Formula, Symmetry, measured, Functional, Average volume per atom [Å³ per atom]
orthorhombic Cs2MgCl4, Pnma, volume 34.72 Å³/atom (diffraction), r2SCAN+rVV10, 33.3
monoclinic ScIrCl6, C2, -, r2SCAN+rVV10, 23.3
orthorhombic MgScInSe3, Cmcm, -, r2SCAN+rVV10, 25.0
Ta2RhPt6, C2/m, -, DFT-r2SCAN, 15.5